Computed values

CsBiO₂ (C2/c) by DFT (r2SCAN) => theoretical band-gap energy 2.74 eV
Li₁₁BiO₈ (C2/c) by hybrid DFT (HSE06) => theoretical band-gap energy 2.76 eV
Li₃Co₅O₈ (C2/m) by r2SCAN+U => theoretical band-gap energy 1.34 eV
Cs4ZrSe4 (P-421c) by DFT-PBE => theoretical band-gap energy 2.59 eV
Sr₂RuVO₆ (Fm3̄m) by DFT (r2SCAN) => theoretical band-gap energy 0.00 eV
La₂O(CN₂)₂ (C2/c) by hybrid DFT (HSE06) => theoretical band-gap energy 4.54 eV
MnNi₂BeP (P4/nmm) by r2SCAN+rVV10 => theoretical band-gap energy 0.00 eV
SeO₂ (Ibam) by r2SCAN+rVV10 => theoretical band-gap energy 4.05 eV
Si₃O₄F₄ (I4/mcm) by DD-r2SCANH => theoretical band-gap energy 12.08 eV
Li₉SbAs₂ (P3̄m1) by hybrid DFT (HSE06) => theoretical band-gap energy 1.41 eV
TlTaS₃ (Pnma) by hybrid DFT (HSE06) => theoretical band-gap energy 1.54 eV [experimental value: band gap 0.78 eV (chain structure of edge-sharing double octahedra, powder, optical measurement)]
Rb2HgTe2 (Ibam) by r2SCAN+rVV10 => theoretical band-gap energy 1.53 eV
Ca2CdTeO6 (P21/c) by r2SCANh => theoretical band-gap energy 3.73 eV [experimental value: band gap 3.9 eV (powder, diffuse reflectance)]
Ca2Co3O8 (R-3m) by DFT (r2SCAN) => theoretical band-gap energy 0.40 eV
Ba₃Al₂O₅Cl₂ (I4/mmm) by DD-r2SCANH with spin-orbit coupling => theoretical band-gap energy 6.02 eV
TlMnO4 (Pnma) by hybrid DFT (HSE06) => theoretical band-gap energy 2.08 eV
NpTc2Si2 (I4/mmm) by DFT (r2SCAN) => theoretical band-gap energy 0.00 eV
fergusonite YNbO4 (C2/c) by hybrid DFT (HSE06) => theoretical band-gap energy 5.24 eV [experimental value: band gap 4.1 eV (powder, absorption edge and luminescence excitation)]
β-cryolite (Na₃AlF₆) (Immm) by hybrid DFT (HSE06) => theoretical band-gap energy 8.32 eV
InNbO4 (P2/c) by r2SCANh => theoretical band-gap energy 4.67 eV
BeGaAsTe (P1) by hybrid DFT (HSE06) => theoretical band-gap energy 2.14 eV
LiIn₂AlCl₆ (Imm2) by hybrid DFT (HSE06) => theoretical band-gap energy 3.48 eV
Cr₄O₁₁ (P1) by DFT (r2SCAN) => theoretical band-gap energy 0.77 eV
ZrMnAl2 (P4/mmm), no spin by DFT (r2SCAN) => theoretical band-gap energy 0.00 eV
GeNCl (Pca21) by hybrid DFT (HSE06) => theoretical band-gap energy 4.85 eV
BaGdAuSe₃ (Cmcm) by r2SCAN+rVV10 => theoretical band-gap energy 1.48 eV
CsZn4P3 (R-3m) by DD-RSH-CAM with spin-orbit coupling => theoretical band-gap energy 1.18 eV
Mn₃Cr₂I₁₂ (R3̄) by r2SCAN+U+rVV10 => theoretical band-gap energy 0.60 eV
LiOH (P4/nmm) by hybrid DFT (HSE06) => theoretical band-gap energy 6.15 eV
Cs₂CdPdCl₆ (I4/mmm) by r2SCAN+rVV10 => theoretical band-gap energy 0.73 eV
PON (Cc) by DFT (r2SCAN) => theoretical band-gap energy 5.77 eV
USeS (P4/nmm) by DFT (r2SCAN) => theoretical band-gap energy 0.32 eV